DFT results

Formula & Symmetry & Case & expt. & Theory & Volume per atom [Å³/atom] \\
\hline
CdNiPt$_{2}$ & #12 & - & - & revTPSS & 15 \\
Al$_{2}$BiLaO$_{6}$ & #121 & - & - & SevenNet-l3i5 (machine-learned potential) & 11 \\
KLaZr2O6 & Amm2 & - & - & SevenNet-0 (machine-learned potential) & 15 \\
GaFeO3 & R-3 & - & - & DFT (PBEsol) & 10 \\
VReS4 & #187 & - & - & PBE+D3(BJ) & 16 \\
AlCuSe$_{2}$ & #38 & biaxial ε$_{∥}$ = +2%, (001) plane & unstrained AlCuSe2 (I-42d): volume = 21.54 Å³/atom (diffraction) & rev-vdW-DF2 & 21 \\
Rb2PdTe2 & Immm & - & - & PET-OMat-S (machine-learned potential) & 36 \\
beta-quartz SiO$_{2}$ & - & biaxial ε$_{∥}$ = +1.5%, (10$\bar{1}$0) plane & unstrained SiO2 (P6222): volume = 13.23 Å³/atom (diffraction) & DFT (PBE) & 14 \\
Sr$_{2}$RbCsI$_{6}$ & #123 & pressure: 4 GPa & - & DFT (PBEsol) & 43 \\
RuCo & #129 & - & - & DFT (PBEsol) & 12 \\
TiSiC$_{2}$ & #156 & -0.8% strain applied along the [11$\bar{2}$0] axis & - & DFT (PBEsol) & 12 \\
ZnHgSe$_{2}$ & #156 & -1% strain applied along the [0001] axis & - & DFT (PBEsol) & 25 \\
Ag$_{4}$FCl$_{3}$ & #123 & biaxial ε$_{∥}$ = -0.5%, (110) plane & - & GFN1-xTB (tight binding) & 20 \\
SnSiO$_{4}$ & #65 & +0.5% strain applied along the [001] axis & - & DFT (PBEsol) & 10 \\
CsCl-type HgLi & - & -0.75% strain applied along the [110] axis & unstrained HgLi (Pm-3m): volume = 17.76 Å³/atom (diffraction) & PET-OMat-S (machine-learned potential) & 18 \\
Sn$_{2}$GeSiO$_{8}$ & #35 & - & - & DFT (PBEsol) & 10 \\